Calculated properties

crystal	space group	case	functional	average volume per atom [Å3/atom]	lab value
monoclinic AgAl	C2/m	-	EAM (force field)	17	AgAl (R-3m): volume 17.18 Å³/atom (diffraction)
cubic SnK2Br6	Fm-3m	at 2 GPa	GGA-PBE	32	-
orthorhombic ordered Hf0.5Zr0.5N	Pmmn	-	GGA-PBEsol	12	-
cubic W2Ni	Fm-3m	-	r²SCAN	16	-